Computed values

Formula, Symmetry, Functional, Average volume per atom [Å³ per atom], measured
NiCr(PO4)2, P21/m, r²SCAN+U, 11.0, -
Ca2PdGe3, "P6/mmm, hexagonal", DFT-r2SCAN, 21.9, volume 21.82 Å³/atom (diffraction)
TiNi15Si4, "P4/mmm, tetragonal", DFT-r2SCAN, 10.6, -
LaAl, Pbcm, DFT-r2SCAN, 26.7, -